First-principles data

platinum (Pt) by LDA => ⟨γ⟩_Wulff 2.15 J/m², largest {hkl} Wulff area fraction 44 %, degree of flatness of the equilibrium particle shape 1, elongation of the equilibrium crystal habit 1, Wadell sphericity of the Wulff polyhedron 0.95, 5 nm particle formation energy 0.250 eV per atom [observed: mean surface energy 2.28 J/m² (at the melting point)]
TlGa2AlAs4 (I-4, #82) by HSE06 => formation energy -0.3 eV per atom
Zn3TiGe2O9 (P-3, #147) by DD-r2SCANH with spin-orbit coupling => calculated bandgap energy 5.2 eV
MgNbO3 (P-3c1, #165) by r2SCAN => formation energy -2.9 eV per atom
Li3CuS2 (I-42d, #122), nickel on the copper site by the study of a defect (r2SCAN, against HSE06's band edges) => E_f(defect) at EF = (EV + EC)/2 for the most favorable chemical potentials 0.96 eV
Ba2La2Sb3 (I2_13, #199) by r2SCAN+rVV10 => highest magnetic moment on any atom 0.20 μB, volume magnetization μ0M 0.04 T, magnitude of the spin polarisation of the Fermi-level density of states 76 %, ferromagnetic stabilization energy relative to the lowest competing magnetic order 16 meV per magnetic atom
NaCaP (F-43m, #216) by r2SCAN => G-modulus 26 GPa, Young's modulus 65 GPa
In2TeSe5 (R3m, #160) by r2SCAN+rVV10 => mean atomic volume 27 Å^3/atom
ZnAl6As4Se4 (I-42m, #121) by r2SCAN+rVV10 => formation energy -0.8 eV per atom
BaLa2NiO5 (P-42_1m, #113) by r2SCAN+U => calculated density 6.64 g/cm3, formation energy ΔEcp relative to the most competing phases 45 meV/atom
MgZrAl2 (P4/mmm, #123) by r2SCAN => B0 93 GPa
TlCaVO4 (Pnma, #62) by r2SCAN => calculated density 5.77 g/cm3, formation energy ΔEcp relative to the most competing phases 18 meV/atom, atomisation energy per atom 5.43 eV per atom
(001)-oriented Zr3Ge2AsSeS2 surface (Pmmn, #59) by r2SCAN (remark: on (001), next to S and Zr) => r2SCAN activation energy for H2 dissociation from the gas phase 1.55 eV, EFS(H2 dissociation, adjacent fragments, r²SCAN) 1.36 eV, TS energy for H2 bond scission calculated with the r2SCAN meta-GGA 1.55 eV
Ni2V4MoO15 (P-1, #2) by r2SCAN+U+rVV10 => mean atomic volume 11 Å^3/atom
CsHf2Zr2N5 (P6_3/mmc, #194) by r2SCAN+rVV10 => mean atomic volume 14 Å^3/atom
beta-GaS (P63/mmc) by r2SCAN => calculated density 3.73 g/cm3, formation energy ΔEcp relative to the most competing phases -95 meV/atom, atomisation energy per atom 3.66 eV per atom [observed: density 3.86 g/cm³ (hexagonal (lamellar))]
(110)-oriented Ta3Ge surface (I-4, #82) by r2SCAN => E_surf 2.2 J/m²
Ho2Ni2Cu (Immm, #71) by r2SCAN (remark: 4f moments left out) => magnetization M 0.0 μB/atom
MgAl2ZrN4 (P-3m1, #164) by r2SCAN => B0 190 GPa
alpha-LiAlO2 (R-3m) by PBEsol => mean atomic volume 8 Å^3/atom [observed: LiAlO2 (P41212): volume 10.43 Å³/atom (345 K, diffraction)]
Hf3Au2C2 (R-3m, #166) by r2SCAN => G-modulus 98 GPa, Young's modulus 247 GPa
KCoO2 (P63/mmc) by r2SCAN => G-modulus 90 GPa, Young's modulus 225 GPa
copper molybdate (CuMoO4) (C2/c, #15) by r2SCAN+U => magnetization M 0.0 μB/atom
MnGeO4 (Pnma, #62) by HSE06 => calculated minimum direct energy gap 3.38 eV, bandgap calculated with spin–orbit coupling (SOC) 3.34 eV